Simulation summary

- BaZrN2O8 (P-3m1): r²SCAN (remark: doubtful) hole eff. mass (directional harmonic avg.) 2.610 mₑ
- La-Rh-In compound LaRhIn2 (Cmcm): r²SCAN (remark: without LO-TO splitting) ω_max(Γ) 156 1/cm
- Cu6In2N (Fm-3m), on the lattice of Ni6In2N: LDA near-Fermi-level density of states (DOS, window half-width ≈ 0.2 eV) 0.463 states/eV per atom
- cubic tungsten carbide, on the lattice of TiC: r²SCAN near-Fermi-level density of states (DOS, window half-width ≈ 0.2 eV) 0.494 states/eV per atom
- Sr-Cu-Zn compound Sr2CuZn (R3m): r²SCAN lowest optical-branch frequency at the BZ center (negative for an imaginary mode) 63.73 1/cm
- CaCdAsH (P63mc), +1.5% uniaxial strain along [11-20]: optB88-vdW atomic volume 21 Å^3/atom
- α-Bi2SeO5: r2SCAN+D3(BJ) maximum distance from Se to its first-shell neighbors 1.723 Å
- zirconium carbide Zr3C2 (R-3m), on the lattice of Ta3C2: GGA-PBEsol near-Fermi-level density of states (DOS, window half-width ≈ 0.2 eV) 0.419 states/eV per atom, isotropically averaged Drude plasma energy 3.704 eV, basal-plane Drude plasma energy ħω_p 3.624 eV, Drude plasma energy ħω_p along the c axis 3.859 eV, mean ρ0 × λ over crystal directions 15.67 10⁻¹⁶ Ω m², ab-plane ρ × λ 16.54 10⁻¹⁶ Ω m²
- Ba2BN2H (R-3m): LDA electron effective mass m* 0.83 mₑ
- Pb2Zn2S3Te (Pm): HSE06 computed smallest valence-to-conduction band gap at the same k-point 2.466 eV
- dicalcium cuprate (Immm), -3% uniaxial strain along [100]: PBEsol+DMFT largest paramagnetic-state d-shell local moment at long times 0.754 μ_B, largest instantaneous d-shell moment m_inst 0.906 μ_B
- Al2Tl2SSe3 (P3m1): PET-OMAD-S (machine-learned potential) lowest optical-branch frequency at the BZ center (negative for an imaginary mode) 31.41 1/cm
- cesium potassium lead oxide Cs3KPb4O6 (R3): GGA-PBEsol longitudinal wave velocity of the polycrystalline aggregate 2.208 km/s, polycrystalline transverse sound velocity 1.186 km/s, Debye temperature (elastic) 134.2 K
- Sc-Au-In compound Sc4Au3In (R-3m), +2% biaxial strain in the (10-10) plane: r²SCAN (remark: without LO-TO splitting) ω_max(Γ) 222 1/cm
- V-Mn compound VMn2 (I4/mmm): r²SCAN (remark: without LO-TO splitting) ω_max(Γ) 356 1/cm
- copper(I) dicyanamide (Cmcm): HSE06+D3 atomic volume 15 Å^3/atom
- lutetium bismuth oxide LuBiO4 (C2/c): GGA-PBEsol Hill-averaged shear modulus GH 57.58 GPa, Hill-averaged Young's modulus 152.4 GPa, polycrystalline Poisson's ratio ν (Hill average) 0.323, longitudinal wave velocity of the polycrystalline aggregate 4.735 km/s, polycrystalline transverse sound velocity 2.421 km/s
- IST (P-3m1): optB86b-vdW E_form -0.2 eV/atom
- CdSc2O4 (P-42m): B3LYP (remark: without LO-TO splitting) ω_max(Γ) 653 1/cm
- indium gallium aluminum arsenide In3Ga2Al2As7 (R3m), on the lattice of In3Ga2Al2Sb7: HSE06 computed bandgap 0.0 eV
- tin silicide SnSi7 (R3), on the lattice of GeSi7: vdW-DF3-opt1 near-Fermi-level density of states (DOS, window half-width ≈ 0.2 eV) 0.104 states/eV per atom
- Sc-Hf-Cu compound Sc2HfCu2 (P-3m1): HSE06 near-Fermi-level density of states (DOS, window half-width ≈ 0.2 eV) 0.438 states/eV per atom
- Mg-Y-Ir compound Mg2YIr2 (I4/mmm): optB88-vdW near-Fermi-level density of states (DOS, window half-width ≈ 0.2 eV) 0.372 states/eV per atom
- Zn2CdHgS3Se (Pm): HSE06 lowest optical-branch frequency at the BZ center (negative for an imaginary mode) 31.89 1/cm
- B2 TiCo (Pm-3m): r²SCAN computed bandgap 0.0 eV [experimental value: band gap 0 eV (a metal, no gap)]
- Al-Zn compound AlZn3 (R-3m): PET-OMat-S (machine-learned potential) (remark: without LO-TO splitting) ω_max(Γ) 261 1/cm
- GeSi3 (P2/m), -0.5% biaxial strain in the (010) plane: GFN1-xTB (tight binding) (remark: without LO-TO splitting) ω_max(Γ) 449 1/cm [experimental value: Si0.75Ge0.25 (diamond-type random alloy, Fd-3m): highest zone-centre phonon 502 cm⁻¹ (film, 300 K, Raman scattering)]
- Sr3Ca3SnS8 (R-3m), +1.5% uniaxial strain along [11-20]: HSE06 computed bandgap 2.1 eV
- hafnium zirconium titanium oxide HfZr2TiO8 (Pm), +3% biaxial strain in the (001) plane: HSE06 computed bandgap 4.9 eV
- SbSe5 (P2/m): r2SCAN+SOC near-Fermi-level density of states (DOS, window half-width ≈ 0.4 eV) 0.317 states/eV per atom
- silver tin gallium fluoride AgSnGaF6 (P312), at 5 GPa: r²SCAN (remark: without LO-TO splitting) ω_max(Γ) 539 1/cm
- Mg-Nb-Ga compound MgNbGa2 (P4/mmm): PET-OMAD-S (machine-learned potential) elastic tensor component C44 75.22 GPa, polycrystalline Poisson's ratio ν (Hill average) 0.254, longitudinal wave velocity of the polycrystalline aggregate 5.164 km/s, polycrystalline transverse sound velocity 2.967 km/s, Debye temperature (elastic) 388.2 K